Computed values

Q: What does DFT (r2SCAN) give for NiPS$_{3}$ in C2/m, No. 12?
A: The antiferromagnetic ordering temperature is 120 K, the mean-field estimate of the ordering temperature is 219 K, the width of the magnon spectrum is 68 meV, the maximum magnon velocity is 40 km/s and the lowest magnon velocity is 7.2 km/s.
As measured, it has a Néel temperature of 151 K.

Task: estimate the r2SCAN+U result for EuPd2P2 in I4/mmm.
Answer: antiferromagnetic ordering temperature 13 K, mean-field estimate of the ordering temperature 22 K, asymptotic Curie temperature -25 K and width of the magnon spectrum 2.2 meV
Experiment gives EuPd2P2 (I4/mmm) a Néel temperature of 18.2 K (from magnetisation and resistivity, on a single crystal) and a Curie-Weiss temperature of -30 K (give or take 3, from the magnetic susceptibility, on a single crystal).

Task: estimate the DFT (r2SCAN) result for Ni$_{5}$SnTe$_{2}$ in I4/mmm, No. 139.
Answer: antiferromagnetic ordering temperature 49 K, mean-field estimate of the ordering temperature 62 K and asymptotic Curie temperature 39 K

Task: estimate the DFT (r2SCAN) result for La$_{2}$MnRhSi$_{4}$ in Amm2, No. 38.
Answer: antiferromagnetic ordering temperature 188 K, mean-field estimate of the ordering temperature 333 K and width of the magnon spectrum 61 meV

Q: What does r2SCAN+U give for Rb$_{2}$CaEuBi$_{2}$ in P$\bar{4}$m2, No. 115?
A: The antiferromagnetic ordering temperature is 15 K and the asymptotic Curie temperature is -34 K.

Q: What does DFT (r2SCAN) give for Hf$_{3}$MnRu$_{2}$ in P4/mmm, No. 123?
A: The antiferromagnetic ordering temperature is 1090 K, the maximum magnon velocity is 64 km/s and the lowest magnon velocity is 51 km/s.

Task: estimate the DFT (r2SCAN) result for Ti$_{2}$PdIn in P4/mmm, No. 123.
Answer: antiferromagnetic ordering temperature 153 K, mean-field estimate of the ordering temperature 313 K and asymptotic Curie temperature 261 K

Task: estimate the DFT (r2SCAN) result for alpha-Fe$_{2}$O$_{3}$ in R$\bar{3}$c, No. 167.
Answer: antiferromagnetic ordering temperature 986 K, mean-field estimate of the ordering temperature 1240 K, asymptotic Curie temperature -1200 K, width of the magnon spectrum 142 meV, maximum magnon velocity 44 km/s and lowest magnon velocity 36 km/s
Experimentally, Fe2O3 (R-3c) has a Néel temperature of 958 K (α, canted) and a Curie-Weiss temperature of -2000 K (hematite).

Q: What does DFT (r2SCAN) give for CrFeP in Pnma, No. 62?
A: The antiferromagnetic ordering temperature is 807 K, the maximum magnon velocity is 73 km/s and the lowest magnon velocity is 34 km/s.

Task: estimate the DFT (r2SCAN) result for LiMnSb in P4/nmm, No. 129.
Answer: antiferromagnetic ordering temperature 206 K, mean-field estimate of the ordering temperature 721 K, width of the magnon spectrum 79 meV, maximum magnon velocity 24 km/s and lowest magnon velocity 3.4 km/s

Q: What does DFT (r2SCAN) give for ScNbFe$_{2}$ in P4/mmm, No. 123?
A: The antiferromagnetic ordering temperature is 474 K, the mean-field estimate of the ordering temperature is 542 K, the asymptotic Curie temperature is 12 K, the width of the magnon spectrum is 294 meV, the maximum magnon velocity is 76 km/s and the lowest magnon velocity is 55 km/s.

Q: What does r2SCAN+U give for TlEuPS$_{4}$ in Pnma, No. 62?
A: The antiferromagnetic ordering temperature is 3.5 K, the mean-field estimate of the ordering temperature is 6.8 K, the asymptotic Curie temperature is -5.4 K and the width of the magnon spectrum is 0.55 meV.